r²SCAN predicts that Cu₂LiP₂ [I4/mmm] has a maximum zone-center phonon frequency without the nonanalytic correction of 528 cm-1, a min. optical phonon freq. of 96 cm-1 and a root mean square phonon frequency ω_rms of 226 cm-1. r2SCAN+rVV10 gives Y2Br3Cl3 [R3] a maximum zone-center phonon frequency without the nonanalytic correction of 264 cm-1, a position of the strongest Raman peak between 120 and 400 cm⁻¹ of 192 cm-1, an absolute Raman efficiency of the dominant line in the 120–400 cm⁻¹ window of 131.1 10⁻⁹ per cm and steradian, a combined scattering efficiency of all Raman peaks from 120 to 400 cm⁻¹ (longitudinal optical phonons omitted) of 186.7 10⁻⁹ per cm and steradian and a fraction of the full spectrum's integrated Raman intensity due to the strongest line from 120 to 400 cm⁻¹ of 36 %. r²SCAN predicts that BaSn(PO4)2 [R-3] has a maximum zone-center phonon frequency without the nonanalytic correction of 1174 cm-1, a position of the strongest Raman peak between 120 and 400 cm⁻¹ of 376 cm-1, an absolute Raman efficiency of the dominant line in the 120–400 cm⁻¹ window of 163.0 10⁻⁹ per cm and steradian, a combined scattering efficiency of all Raman peaks from 120 to 400 cm⁻¹ (longitudinal optical phonons omitted) of 204.6 10⁻⁹ per cm and steradian and a fraction of the full spectrum's integrated Raman intensity due to the strongest line from 120 to 400 cm⁻¹ of 58 %. r²SCAN gives TaTiH₄ [P3m1] a maximum zone-center phonon frequency without the nonanalytic correction of 1540 cm-1, a min. optical phonon freq. of 143 cm-1 and a frequency of H vibrating in phase with its periodic images of 1253 cm-1. r²SCAN gives Mo₂AlKO₈ [P3̄m1] a maximum zone-center phonon frequency without the nonanalytic correction of 1016 cm-1, a position of the strongest Raman peak between 120 and 400 cm⁻¹ of 376 cm-1, an absolute Raman efficiency of the dominant line in the 120–400 cm⁻¹ window of 170.2 10⁻⁹ per cm and steradian, a combined scattering efficiency of all Raman peaks from 120 to 400 cm⁻¹ (longitudinal optical phonons omitted) of 263.9 10⁻⁹ per cm and steradian and a fraction of the full spectrum's integrated Raman intensity due to the strongest line from 120 to 400 cm⁻¹ of 30 %. In the lab, it shows a highest zone-centre phonon of 1003 cm⁻¹ (powder, 295 K, Raman spectroscopy). r²SCAN predicts that Ti₄ZrNa₄O₁₂ [P3̄] has a maximum zone-center phonon frequency without the nonanalytic correction of 914 cm-1, an absolute Raman efficiency of the dominant line in the 120–400 cm⁻¹ window of 112.9 10⁻⁹ per cm and steradian, a combined scattering efficiency of all Raman peaks from 120 to 400 cm⁻¹ (longitudinal optical phonons omitted) of 665.7 10⁻⁹ per cm and steradian and a fraction of the full spectrum's integrated Raman intensity due to the strongest line from 120 to 400 cm⁻¹ of 7 %. r²SCAN gives ZrCr2H4 [I41/a] a maximum zone-center phonon frequency without the nonanalytic correction of 1386 cm-1, a min. optical phonon freq. of 125 cm-1 and a frequency of H vibrating in phase with its periodic images of 1098 cm-1. r2SCAN+rVV10 gives K₂BrClF₂ [C2/m] a maximum zone-center phonon frequency without the nonanalytic correction of 373 cm-1, a position of the strongest Raman peak between 120 and 400 cm⁻¹ of 325 cm-1, an absolute Raman efficiency of the dominant line in the 120–400 cm⁻¹ window of 455.6 10⁻⁹ per cm and steradian, a combined scattering efficiency of all Raman peaks from 120 to 400 cm⁻¹ (longitudinal optical phonons omitted) of 686.3 10⁻⁹ per cm and steradian and a fraction of the full spectrum's integrated Raman intensity due to the strongest line from 120 to 400 cm⁻¹ of 47 %.